Crystal  Symmetry  Case  Functional  Remark  Result  experiment
Ca2Ti3O8  C2/m  -  r2SCAN meta-GGA  -  electronic permittivity 4.45; lowest optical vibration at Γ 82 cm⁻¹; highest vibration at Γ, with the longitudinal shift 756 cm⁻¹; lowest polar vibration 122 cm⁻¹; static birefringence 4.77  -
trigonal potassium hexafluorogermanate  -  -  r2SCAN meta-GGA  without LO-TO splitting  top optical phonon 611 cm⁻¹  highest zone-centre phonon = 630 cm⁻¹ (powder, Raman)
thallium difluorophosphate  I4_1  -  HSE06 hybrid DFT  -  calculated least direct gap 5.85 eV  -
CdSnF6  R-3  -  r2SCAN, of the electrons alone, at long wavelengths  -  refractive index 1.484; birefringence 0.018  -
rucklidgeite (PbBi2Te4)  -  element: Te  r2SCAN, initial state alone  -  mean initial-state estimate of the Te 3d5/2 binding energy 571.68 eV; range of the initial-state estimates of Te 3d5/2 over the sites 0.27 eV  -
Ag2ScInF12  P-1  -  r2SCAN meta-GGA  -  energy of formation -2.3 eV per atom  -
molybdenum dibromide dioxide  Cc  -  r2SCAN+rVV10  -  volume 22 Å³ per atom  -
Cs4GeSi2Te6  P1  -  r2SCAN meta-GGA  -  energy of formation -0.7 eV per atom  -